First-principles data

crystal, space group, system, method, result, lab value
AgCuIn2Te4, I-4, -, HSE, calculated smallest direct gap 0.925 eV, -
Ga₂B₂P₃Sb, "R3m, #160", -, RS-DDH, calculated smallest direct gap 1.143 eV, -
In3AlSbP2As, Ima2, +2% biaxial strain in the (001) plane, HSE, "calculated smallest direct gap 0.637 eV; energy relative to the unstrained cell 5.970 meV/atom; mean in-plane stress, positive in tension 1.731 GPa", -
ZnAs2, I4122, -, HSE, calculated smallest direct gap 1.490 eV, "ZnAs2 (P21/c): band gap 1.05 eV (a direct gap, at an unstated temperature, from exciton absorption spectra)"
B₂F₃I₃, "P6̄, #174", pressurized to 1 GPa, HSE06+D3, calculated smallest direct gap 3.469 eV, -
anosovite-type tantalum(V) nitride, -, under uniaxial strain of -1.5% in the [001] direction, HSE12s, calculated smallest direct gap 2.495 eV, -
HfTi3Si2C6, P3m1, "+2.4% uniaxial strain along [11-20], other dimensions held", HSE, calculated smallest direct gap 1.495 eV, -
KH2PO3Se, Cm, +1.2% shear strain between [100] and [010], HSE06@PBE, calculated smallest direct gap 5.184 eV, -
YNbSe₄, "I4₁/a, #88", pressurized to 4 GPa, HSE12s, calculated smallest direct gap 1.018 eV, -
beta-silver gallium oxide, -, shear strain of +5.4% between the [001] and [010] directions, r²SCAN, calculated smallest direct gap 0.742 eV, "unstrained AgGaO2 (β, cristobalite structure, Pna21): band gap 2.18 eV"
KTaO3, Pm-3m, +0.5% biaxial strain in the (110) plane, HSEsol, calculated smallest direct gap 4.016 eV, "unstrained KTaO3 (Pm-3m): smallest direct gap 4.35 eV (single crystal, spectroscopic ellipsometry)"
Hg3HfSe2Br6, P21/c, +2.25% shear strain between [100] and [010], GGA-PBEsol, calculated smallest direct gap 2.204 eV, -